Simulation summary

Q: What does DFT-PBEsol give for the point defect Mo$_{Nb}$ in cubic NbFe$_4$Rh (F$\bar{4}$3m, cubic) (1 of 4 replaced) (remark: doubtful)?
A: The N(E) within ~0.4 eV of E$_F$ is 1.131 states/eV per atom, the degree of spin polarisation around E$_F$ is 3.71 %, the net spin magnetisation per cell is 24.34 μ_B and the highest spin moment of any atom is 1.661 μ_B.

Task: estimate the r2SCAN+SOC result for hexagonal ScZrIn (P6$_3$/mmc, hexagonal).
Answer: N(E) within ~0.4 eV of E$_F$ 1.137 states/eV per atom

Q: What does DFT-PBEsol give for CoNi5 (P-6m2)?
A: The unit-cell parameter a is 2.449 angstrom, the cell parameter along the c axis is 12.02 angstrom, the volumetric mass density is 9.373 g cm⁻³, the mean nearest-neighbour (NN) spacing is 2.441 angstrom and the shortest nearest-neighbor distance is 2.432 angstrom.

Task: estimate the MACE-MPA-0 (machine-learned potential) result for monoclinic zirconium(IV) telluride (C2/m, monoclinic).
Answer: formation energy from the elements -0.9 eV atom⁻¹
In the lab, ZrTe2 (P-3m1) shows a formation enthalpy of -294.1 kJ/mol (powder, 298.15 K, fluorine combustion calorimetry).

Task: estimate the DFT-HSE06 result for the neutral point defect Cr$_{Ti}$ in rhombohedral Cu$_2$Ti$_3$CrS$_8$ (R$\bar{3}$m, rhombohedral) (28-atom simulation cell, with respect to the elemental phases) (remark: not the ground state; doubtful: it includes the strain energy of another functional's geometry).
Answer: E$_f$ 1.2 eV

Task: estimate the DFT-PBEsol result for ZrTa2SiC4 (P3m1).
Answer: unit-cell parameter a 3.341 angstrom, cell parameter along the c axis 11.12 angstrom, volumetric mass density 8.175 g cm⁻³, mean nearest-neighbour (NN) spacing 2.005 angstrom and shortest nearest-neighbor distance 1.912 angstrom

Task: estimate the DFT-r2SCAN result for rhombohedral ordered In$_{0.4}$Al$_{0.6}$P (R3m, rhombohedral).
Answer: directionally averaged hole effective mass (harmonic mean) 0.342 m_0

Q: What does r2SCAN+D3(BJ) give for Au substituting for Rh (13-fold site) in YSc2Rh3 (P4/mmm) (1 in 12)?
A: The N(E) within ~0.4 eV of E$_F$ is 0.446 states/eV per atom.

Q: What does DFT-PBEsol give for RbLi2F3 (I4/mmm)?
A: The c$_{33}$ is 87.38 GPa, the c$_{44}$ is 18.85 GPa and the VRH Poisson's ratio is 0.339.

Q: What does DFT-r2SCAN give for Li substituting for Ga (5-fold site) in BaPtGa3 (C2/c) (1 in 18)?
A: The N(E) within ~0.4 eV of E$_F$ is 0.432 states/eV per atom.

Task: estimate the HISS result for a rhombohedral Mg$_3$Au$_2$Ag$_2$(0001) slab (R$\bar{3}$m, rhombohedral) (20.1 Å thick) (remark: doubtful: it includes the strain energy of another functional's geometry).
Answer: surface energy γ 0.9 J/m²

Task: estimate the DFT-r2SCAN result for monoclinic Cd$_6$TeS$_4$Se (Cm, monoclinic).
Answer: average electron effective mass 0.13 m_0

Q: What does DFT-PBEsol give for the (101) surface of Rh5Zn (P4/mmm) (10.5 Å film)?
A: The N(E) within ~0.2 eV of E$_F$ is 1.354 states/eV per atom.

Task: estimate the DFT-r2SCAN result for the neutral point defect B$_{i}$ in orthorhombic YNiGe (Pnma, orthorhombic) (24-atom simulation cell, with respect to the elemental phases).
Answer: E$_f$ 1.1 eV

Q: What does PET-OMat-S (machine-learned potential) give for a hexagonal NbCoP(10$\bar{1}$0) slab (P$\bar{6}$2m, hexagonal) (5.2 Å thick)?
A: The surface energy γ is 2.3 J/m².

Q: What does DFT-HSE06 give for the neutral point defect Ga$_{i}$ in triclinic ZnGa$_2$SSe$_3$ (P1, triclinic) (supercell size: 35 atoms)?
A: The computed maximum bandgap in the neighbourhood of the Fermi energy is 2.088 eV and the computed occupied-unoccupied gap is 0.000 eV.

Task: estimate the DFT (LDA) result for an orthorhombic ordered Mg$_{0.25}$Zn$_{0.75}$O(1 1 0) slab (Cmcm, orthorhombic) (11.0 Å thick).
Answer: computed E$_g$ (direct) 1.464 eV
Experimentally, Mg0.25Zn0.75O (alloy, P63mc) has a band gap of 3.83 eV (film, optical absorption).

Q: What does DFT-r2SCAN give for the neutral point defect Va$_{O}$ (3-fold site) in rhombohedral Ni$_4$ZnO$_8$ (R$\bar{3}$m, rhombohedral) (26-atom simulation cell, with respect to the elemental phases) (remark: not the ground state)?
A: The E$_f$ is 1.8 eV.

Q: What does SevenNet-0 (machine-learned potential) give for a tetragonal BaHgAsF(1 0 0) slab (P4/nmm, tetragonal) (8.9 Å thick)?
A: The surface energy γ is 0.3 J/m².

Task: estimate the DFT-HSE06 result for the point defect Sb$_{Sn}$ in orthorhombic Ag$_2$FeSnSe$_4$ (Pmn2$_1$, orthorhombic) (1 of 4 replaced).
Answer: substitution energy 1.4 eV

Q: What does DFT-r2SCAN give for a calcium carbonate-IIIb(1 0 0) slab (8.7 Å thick)?
A: The EA is 0.7 eV.

Task: estimate the SevenNet-0 (machine-learned potential) result for monoclinic ordered Hf$_{0.75}$Ti$_{0.25}$TaCr (P2/m, monoclinic).
Answer: compression modulus 173 GPa

Q: What does DFT-HSE06 give for an orthorhombic CaScHf$_2$N$_4$(1 1 0) slab (Imma, orthorhombic) (4.6 Å thick)?
A: The N(E) within ~0.2 eV of E$_F$ is 0.270 states/eV per atom.

Task: estimate the DFT-PBEsol result for a monoclinic TaW$_3$Si$_8$(0 0 1) slab (C2/m, monoclinic) (11.9 Å thick).
Answer: surface energy γ 2.6 J/m²

Task: estimate the SCAN+rVV10 result for a tetragonal Ca$_3$SnSe$_4$(1 1 0) slab (P4/mmm, tetragonal) (8.8 Å thick).
Answer: EA 3.1 eV

Q: What does DFT-HSE06 give for the neutral point defect Va$_{Al}$ (site 4 of 5) in rhombohedral Pt$_2$Cu$_4$Al$_9$ (R3, rhombohedral) (30-atom simulation cell, with respect to the elemental phases) (remark: doubtful: it includes the strain energy of another functional's geometry)?
A: The E$_f$ is 1.3 eV.

Task: estimate the r2SCAN+D3(BJ)+SOC result for the (100) surface of CaPdAuAg (I-4m2) (8.3 Å film).
Answer: workfunction 3.3 eV

Q: What does PET-OMAD-S+D3(BJ) (machine-learned potential) give for rhombohedral bismuth(III) iodide?
A: The formation energy from the elements is -0.8 eV atom⁻¹.
Measurements on it find a formation enthalpy of -151 kJ/mol (298 K).

Q: What does DFT-PBEsol give for a tetragonal Ag$_8$Ge(1 0 0) slab (I4/mmm, tetragonal) (17.2 Å thick)?
A: The surface energy γ is 1.1 J/m².

Q: What does rVV10 give for the point defect Bi$_{Pb}$ (next to 3 S and 3 Se) in rhombohedral ordered PbS$_{0.5}$Se$_{0.25}$Te$_{0.25}$ (R$\bar{3}$m, rhombohedral) (1 of 16 replaced)?
A: The computed maximum bandgap in the neighbourhood of the Fermi energy is 0.329 eV and the computed occupied-unoccupied gap is 0.000 eV.

Task: estimate the DFT-PBEsol result for the point defect Cd$_{Au}$ (site 1 of 3) in orthorhombic Y$_4$Au$_3$Al (Pmm2, orthorhombic) (1 of 12 replaced).
Answer: substitution energy 1.1 eV

Q: What does DFT (LDA) give for YGe2TaO8 (I-4m2)?
A: The computed bandgap is 3.6 eV.